Simulation summary

formula  symmetry  system  functional  remark  result  lab value
ZnCd₅Te₆  P3m1  (112̄0)-plane biaxial strain: +1.5%  PET-OMAD-S (machine-learned potential)  -  volume 33.7 Å³/atom  -
InPtY  P6̄2m  -  DFT-PBEsol  -  energy of formation -1.03 eV/atom  -
FeTh₂S₅  C2/c  NM calculation  DFT (LDA)  doubtful: it includes the strain energy of another functional's geometry  energy relative to the ferromagnetic start -145.6 meV per Fe atom  -
Sc₂Se₂Te  R3m  -  DFT (LDA)  -  bulk modulus 36 GPa  -
InAl₅Sb₆  P31m  -  DFT-PBEsol  -  density 4.527 g/cm³; mean distance to the nearest neighbour 2.674 Å; lattice constant a 7.586 Å; lattice constant c 7.214 Å; mean distance from the Sb site to its 4 nearest neighbours 2.691 Å  -
Mg₁₄SiBi  Amm2  (001)-plane biaxial strain: -0.75%  DFT-PBE  -  calculated band gap 0.00 eV  -
Co₃Fe₂Ta₅C₅  Pmmn  -  DFT-PBE  -  lattice constant a 3.224 Å; lattice constant b 16.68 Å; lattice constant c 5.814 Å  -
Mg₂AsBr  R3m  -  DFT-PBE  -  lowest optical phonon at the zone centre (negative if imaginary) 47.66 cm⁻¹  -
ReSTe  -  sheet  rev-vdW-DF2  doubtful  work function 4.82 eV  -
NiIrSi₂  Pmn2₁  -  DFT-PBE  -  lattice constant a 3.476 Å; lattice constant b 5.266 Å; lattice constant c 5.925 Å; density 9.403 g/cm³; mean distance to the nearest neighbour 2.370 Å; shortest distance from Si to its first shell of neighbours 2.362 Å  -
In2PSb  R3m  -  DFT-PBEsol  -  volume 30.5 Å³/atom  -
Ti₂HfSr₃O₉  P4/mmm  pressure: 2.5 GPa  DFT-PBEsol  -  mean electron mass 0.60 m_e  -
3C-SiC  -  under uniaxial strain of +3% in the [110] direction, other dimensions fixed  DFT-PBEsol  -  mean distance to the nearest neighbour 1.894 Å; shortest distance from C to its first shell of neighbours 1.894 Å; longest distance from C to its first shell of neighbours 1.919 Å  -
SnSi₇C₄Ge₄  P3m1  -  DFT-PBE  -  density of states within about 0.4 eV of the Fermi level 0.133 states/eV per atom  -
GeHf₅N₈  I4̄  -  DFT (r2SCAN)  -  mean electron mass 0.95 m_e  -
TiAl2  Fm-3m  on the lattice of PtAl2  EAM (force field)  without LO-TO splitting  top optical phonon 330 cm-1  -
thortveitite-type In₂Si₂O₇  -  pressure: 6 GPa  DFT-PBEsol  without LO-TO splitting  top optical phonon 1161 cm-1  In2Si2O7 (C2/m) at ambient pressure: highest zone-centre phonon = 1175 cm⁻¹ (infrared spectroscopy)
MnTe  P6₃/mmc  under uniaxial strain of +2% in the [112̄0] direction, other dimensions fixed  DFT (LDA)  not the ground state  density of states within about 0.2 eV of the Fermi level 1.220 states/eV per atom; mean Fermi velocity 2.868 10⁵ m/s; spin polarisation near the Fermi level -46.16 %; largest spin moment on one atom 3.257 μB  MnTe (P63/mmc): ordered moment = 4.62 μB (for Mn, at 2 K, by neutron diffraction, on a single crystal)
Cr₃TiO₆  R3  -  PBE+rVV10L  doubtful: it includes the strain energy of another functional's geometry  energy of formation -2.25 eV/atom  -
SnTaSr₂O₆  P4/mmm  -  SevenNet-0 (machine-learned potential)  -  bulk modulus 132 GPa  -
InOCl  -  two-dimensional structure, biaxial strain ε∥ = -1.2%  DFT-PBE  -  mean distance to the nearest neighbour 2.286 Å; height between the outermost atoms 5.737 Å; shortest distance from O to its first shell of neighbours 2.155 Å; longest distance from O to its first shell of neighbours 2.256 Å  -
Ge₂Al₂Te₅  P3̄m1  -  PW91  doubtful  density of states within about 0.2 eV of the Fermi level 0.127 states/eV per atom  -
In₇NP₃As₃  Imm2  (001)-plane biaxial strain: -0.75%  DFT-PBEsol  -  calculated band gap 0.00 eV  -
CdPO₃  R3  uniaxial strain ε = +1.2% along [0001]  DFT-PBEsol  -  energy relative to the unstrained cell 0.204 meV/atom; uniaxial stress, positive in tension 0.426 GPa  -
C15 Co₂Nb  -  (001)-plane biaxial strain: +1%  PET-MAD-S 1.6 (machine-learned potential)  -  volume 12.5 Å³/atom  unstrained Co2Nb (Fd-3m): volume = 12.95 Å³/atom (diffraction)
TiZr₂HfO₈  P4̄2m  (001)-plane biaxial strain: +0.75%  DFT-PBEsol  doubtful  hole mass (harmonic mean over directions) 2.286 m_e  -
WHfN₂  P6̄m2  -  DFT (LDA)  -  elastic constant C13 185.7 GPa; elastic constant C33 694.4 GPa; elastic constant C44 219.7 GPa; Poisson's ratio (Hill average) 0.237; longitudinal speed of sound in a polycrystal 6.469 km/s; transverse speed of sound in a polycrystal 3.796 km/s  -
NbAs  I41md  -1% biaxial strain in the (110) plane  DFT-PBEsol  -  strain normal to the (110) plane 0.402 %  -
GaTi₆Sb  P6̄m2  -  LDA (VWN)  -  density of states within about 0.2 eV of the Fermi level 1.036 states/eV per atom  -
CuAu-ordered In₀.₅Ga₀.₅P  P4̄m2  (001)-plane biaxial strain: -1.5%  PET-OMat-S (machine-learned potential)  -  volume 23.2 Å³/atom  -
Ga₂Au₂SSe₃  P3m1  -  PBE+D3(BJ)  -  energy of formation -0.11 eV/atom  -
cubic perovskite MoPbO₃  Pm3̄m  -  DFT-PBEsol  -  volume 12.6 Å³/atom  -